When TaNbC (tantalum niobium carbide) [P3m1] (-1.5% biaxial strain in the (0001) plane) is calculated with LDA, the atomic volume is 13.2 A^3/atom.
We ran WC on PtNi2 [P21/m] (spins ferromagnetic) and found that its electronic DOS in a window of about ±0.2 eV centered on the Fermi energy is 1.593 states/eV per atom, its spin polarization P close to the Fermi level is -70.29 % and its maximum local spin moment is 0.784 μ_B.
When BaTeF6 [Fdd2] (-1% uniaxial strain along [010]) is calculated with PBEsol, the atomic volume is 15.8 A^3/atom. When unstrained BaTeF6 (Fdd2) is measured, the volume is 16.11 Å³/atom (diffraction).
We ran LDA on AlPO4 [I-4] and found that its calculated min. direct gap is 5.685 eV.
When RbOs2O6 [Fd-3m] (-0.75% biaxial strain in the (001) plane) is calculated with PBEsol, the theoretical density is 7.210 g/cc, the average nearest-neighbor distance ⟨dNN⟩ is 2.041 Å, the distance from oxygen to the closest atom in its first coordination shell is 1.903 Å, the d_max from O to its first coordination shell is 1.911 Å and the lattice strain perpendicular to the (001) planes is 0.613 %.
We ran revPBE on SrCaVO4 [I4mm] (-2.4% uniaxial strain along [001]) and found that its electronic DOS in a window of about ±0.2 eV centered on the Fermi energy is 0.357 states/eV per atom, its spin polarization P close to the Fermi level is 84.96 % and its maximum local spin moment is 0.741 μ_B.
When TaVO5 (tantalum vanadium oxide) [I4mm] is calculated with HSE06, the calculated min. direct gap is 1.347 eV.
We ran PET-OMAD-S (machine-learned potential) on Cs2GeBrI5 [I4mm] and found that its atomic volume is 39.1 A^3/atom.
When a 2D slab of BiSb3Te6 is calculated with PBEsol+D3(BJ), the valence band maximum below the vacuum level is 5.04 eV.
When Li4SrSe2Br2 [P4/mmm] (-0.75% uniaxial strain along [110]) is calculated with HSE06@PBE, the calculated min. direct gap is 3.718 eV.
When K2SeBr6 [Fm-3m] (-0.5% uniaxial strain along [110]) is calculated with rSCAN (remark: doubtful), the hole conductivity effective mass (directional harmonic mean) is 1.064 m_e.
We ran PBE on Li2Mg3As2Te [P4/mmm] (on the lattice of Li2Mg3As2Se) and found that its average nearest-neighbor distance ⟨dNN⟩ is 2.727 Å and its average distance from the Te site to its 6 nearest neighbors is 2.754 Å.